Simulation summary

| Crystal | Symmetry | System | experiment | Method | Result |
|---|---|---|---|---|---|
| hcp Fe | #194 | -3% uniaxial strain parallel to [11-20] | unstrained Fe (Im-3m): volume 11.84 Å³/atom (diffraction) | PET-OMAD-S (machine-learned potential) | volume 10 Å³/atom |
| Na2CoRe2O8 | #2 | - | - | r²SCAN | net moment 0.2 μB/atom |
| Ca2TiSnO6 | #123 | - | - | GGA-PBEsol | volume 12 Å³/atom |
| wurtzite InN | P63mc | - | band gap 0.7 eV (photoluminescence) | HSE06 | computed band gap 0.6 eV |
| PbBi2RuO6 | #25 | - | - | TPSS | computed band gap 0.0 eV |
| Sn4SSeTe2 | #6 | +1.6% biaxial strain in (001), no Poisson relaxation | - | PW91 | computed band gap 0.5 eV |
| MgAg6P4 | #187 | - | - | MACE-MPA-0 (machine-learned potential) | bulk modulus 79 GPa |
| MgZn6O7 | #44 | +3% (001) biaxial strain | - | PBE+D3(BJ) | volume 12 Å³/atom |
| In2NP | #187 | - | - | LDA | mean Fermi velocity 2.403 10⁵ m/s |
| NiCl2 | - | 2D sheet | - | HSE06 | largest spin moment on one atom 1.642 μB |
| ScSbSeTe2 | #160 | - | - | PBE+D3(BJ) | energy of formation -0.8 eV/atom |
| GaSb | - | - | band gap 0.68 eV (zinc-blende, direct) | HSE06@PBE | computed band gap 1.0 eV |
| Ti2VNb6O21 | #8 | - | - | PBE+U | lattice constant a 20.67 Å; lattice constant b 3.861 Å; lattice constant c 12.14 Å; β of the conventional cell 120.5 ° |
| NaCuCoO2 | #62 | - | - | PBE+U | lattice constant a 6.163 Å; lattice constant b 3.065 Å; lattice constant c 13.48 Å |
| TaZr3C2Ge2 | #35 | - | - | r²SCAN | energy of formation -0.2 eV/atom |
| TiMo | Cmmm | +0.5% uniaxial strain along [010] | - | SevenNet-l3i5 (machine-learned potential) | energy relative to the unstrained cell 0.166 meV/atom; uniaxial stress, positive in tension 0.660 GPa |